Simulation summary

Ga3AlAs4 (Amm2), +4.5% shear strain between [100] and [010]
functional: optB86b-vdW
calculated smallest direct gap: 0.447 eV
measured: Ga0.75Al0.25As (alloy, F-43m): band gap 1.81 eV (film, 300 K, direct, reflectivity)

SnZrO4 (P2_1)
functional: DFT (r2SCAN)
calculated smallest direct gap: 3.515 eV

tin dioxide (SnO2) (I4/m)
functional: SCAN
calculated smallest direct gap: 2.602 eV
measured: SnO2 (rutile, P42/mnm): band gap 3.8 eV (powder, UV-vis-NIR diffuse reflectance)

wurtzite Si0.5Ge0.5 (P6_3mc)
functional: PBE0@PBE
calculated smallest direct gap: 1.699 eV

SiGeAs2O (P2_1)
functional: HSE06@PBE
calculated smallest direct gap: 1.747 eV

ordered Ge0.125Si0.875 (P-4m2), -2% biaxial strain in the (001) plane
functional: GW (G0W0 from PBE)
calculated smallest direct gap: 1.239 eV

Li6CdO4 (P42/nmc), on the lattice of Li6ZnO4
functional: SCAN
calculated smallest direct gap: 3.676 eV

NbAgS3 (R3c), +3.6% uniaxial strain along [1-100]
functional: HSE06@PBE
calculated smallest direct gap: 1.063 eV

ordered Sn0.5Si0.5O2 (Pnc2)
functional: HSE06@PBE
calculated smallest direct gap: 4.351 eV

Mg3ZnO4 (P4/mmm)
functional: HSE06@PBE
calculated smallest direct gap: 4.965 eV

ordered Hf0.25Ti0.75S2 (P-4m2), on the lattice of HfZr3S8
functional: PBE0
calculated smallest direct gap: 1.627 eV

CdZnTe2 (P3m1), +1% biaxial strain in the (0001) plane
functional: DFT (r2SCAN)
calculated smallest direct gap: 1.242 eV

Ba3GeSe4 (Pm-3m)
functional: PBE0
calculated smallest direct gap: 2.418 eV

Sn4ZnS5 (I4/mmm)
functional: hybrid DFT (HSE06)
calculated smallest direct gap: 1.133 eV

AuLi5Cl6 (C2/m)
functional: DFT (PBE)
calculated smallest direct gap: 3.108 eV

Cd4SSeTe2 (Pm), +1% uniaxial strain along [010], other dimensions held
functional: hybrid DFT (HSE06)
calculated smallest direct gap: 0.668 eV

Cu2InGaO4 (P-3m1), +1.12% shear strain between [1-100] and [0001]
functional: DFT-LDA
calculated smallest direct gap: 0.997 eV

MnSrSbF (P4/nmm)
functional: HSEsol
calculated smallest direct gap: 1.626 eV
maximum local spin moment: 4.269 μ_B

SnZnCSe (I2_12_12_1), +0.75% uniaxial strain along [010]
functional: PBE+D3
remark: doubtful: the gap is so narrow that the bands may be crossed or inverted
calculated smallest direct gap: 0.218 eV

bismuth disulfide (BiS2) (C2/m), -1.6% uniaxial strain along [100]
functional: DFT (PBEsol)
calculated smallest direct gap: 1.151 eV

lead selenide (PbSe), two-dimensional crystal
functional: DFT (r2SCAN)
calculated smallest direct gap: 1.529 eV

rhombohedral antimony triiodide (R-3)
functional: DFT (PBE)
calculated smallest direct gap: 2.017 eV
measured: band gap 2.3 eV

SnSi5C6 (P3m1)
functional: GW (G0W0 from PBEsol)
calculated smallest direct gap: 3.248 eV

lead metaantimonate (PbSb2O6) (P-31m), +2.4% biaxial strain in the (10-10) plane
functional: DFT (PBEsol)
calculated smallest direct gap: 2.413 eV

ZrSnS2Se2, sheet
functional: HSE03
calculated smallest direct gap: 1.456 eV

rhombohedral potassium niobate (R3m), -0.8% biaxial strain in the (0001) plane
functional: GW (G0W0 from PBE)
calculated smallest direct gap: 4.676 eV

Sn2CaSrO6 (P4/mmm)
functional: HSE06@PBE
calculated smallest direct gap: 3.785 eV

CuPt-ordered InGaAs2 (R3m)
functional: LAK
calculated smallest direct gap: 0.190 eV
measured: Ga0.5In0.5As (alloy, F-43m): band gap 0.75 eV

β-germanium nitride (P6_3/m)
functional: PBE0
calculated smallest direct gap: 4.428 eV

Pt3AlAgO8 (R3m), +2% biaxial strain in the (0001) plane
functional: DFT (PBEsol)
calculated smallest direct gap: 1.127 eV

SrHfO3 (P4mm), at 10 GPa
functional: DFT (PBEsol)
calculated smallest direct gap: 3.940 eV
measured: SrHfO3 (Pnma): band gap 6.1 eV (film, spectroscopic ellipsometry)

YTaO4 (I-4m2), +1.6% biaxial strain in the (001) plane
functional: HSE06@PBE
calculated smallest direct gap: 4.800 eV
measured: unstrained YTaO4 (C2/c): optical gap 5.0 eV (single crystal, absorption edge from Tauc plots of polarized transmittance)